Computed values

When rubidium copper tin oxide (Rb3CuSnO5) (space group P2_1/m) is calculated with r2SCAN+rVV10, the cell volume per atom is 18.9 A^3/atom.

We ran r2SCAN on Tl2Ge(BO3)2 (space group R-3m) and found that its cell volume per atom is 13.8 A^3/atom.

When LuPdZn (space group P-62m) is calculated with PBE, the cell volume per atom is 19.1 A^3/atom.

When vanadium osmium nitride (V2OsN) (space group P-6m2) is calculated with r2SCAN, the cell volume per atom is 11.3 A^3/atom.

We ran r2SCAN+rVV10 on cesium sodium zirconium telluride (Cs2Na2ZrTe4) (space group C222) and found that its cell volume per atom is 42.6 A^3/atom.

When tribarium tungstate (Ba3WO6) (space group R-3c) is calculated with r2SCAN, the cell volume per atom is 18.0 A^3/atom.

When barium disulfide (BaS2) (space group C2/c) is calculated with r2SCAN, the cell volume per atom is 29.8 A^3/atom. When it is measured, the volume is 29.04 Å³/atom (diffraction).

We ran r2SCAN+rVV10 on CdGeN2 (space group I-42d) and found that its cell volume per atom is 12.9 A^3/atom.

We ran r2SCAN on Tl2PbHfSe4 (space group C2/c) and found that its cell volume per atom is 28.7 A^3/atom. In the lab, it shows a volume of 27.82 Å³/atom (296 K, diffraction).

We ran PBE on barium chromium fluoride (BaCrF6) (space group R-3m) and found that its cell volume per atom is 14.6 A^3/atom. When it is measured, the volume is 13.83 Å³/atom (diffraction).

We ran r2SCAN+rVV10 on Mg2Na2OS2 (space group I4/mmm) and found that its cell volume per atom is 16.4 A^3/atom.

We ran r2SCAN on cesium technetium iron arsenide (Cs2Tc3FeAs4) (space group P4/nmm) and found that its cell volume per atom is 24.0 A^3/atom.

When the Li-Pt-Sn compound Li3PtSn (space group R3m) is calculated with r2SCAN, the cell volume per atom is 16.2 A^3/atom.

We ran r2SCAN on copper(I) perrhenate (CuReO4) (space group P6_3) and found that its cell volume per atom is 24.1 A^3/atom.

We ran r2SCAN on sodium barium iron arsenide (NaBaFe4As4) (space group Cmmm) and found that its cell volume per atom is 20.6 A^3/atom.

When NbKB2O6 (space group Pmn2_1) is calculated with HSE06, the cell volume per atom is 13.8 A^3/atom.

When potassium silver copper chloride (K2AgCuCl6) (space group P2_1/c) is calculated with r2SCAN+rVV10, the cell volume per atom is 23.7 A^3/atom.

When Cs2AgPtCl6 (space group P4/mmm) is calculated with r2SCAN+rVV10, the cell volume per atom is 26.7 A^3/atom.

When gadolinium osmium boride (GdOs3B2) (space group P6/mmm) is calculated with r2SCAN, the cell volume per atom is 13.4 A^3/atom.

When magnesium hafnium fluoride (MgHfF6) (space group Fm-3m) is calculated with r2SCAN+rVV10, the cell volume per atom is 15.6 A^3/atom.

We ran r2SCAN on CaCrO4 (space group I41/a) and found that its cell volume per atom is 12.3 A^3/atom. In the lab, CaCrO4 (I41/amd) shows a volume of 13.89 Å³/atom (diffraction).

When KInS2 (space group R-3m) is calculated with r2SCAN, the cell volume per atom is 24.0 A^3/atom. Experimentally, KInS2 (C2/c) has a volume of 27.91 Å³/atom (diffraction).

When copper cobalt manganese sulfide (Cu2CoMnS4) (space group I-42m) is calculated with r2SCAN, the cell volume per atom is 18.0 A^3/atom.

When K2SbCl6 (space group P-1) is calculated with HSEsol, the cell volume per atom is 30.0 A^3/atom.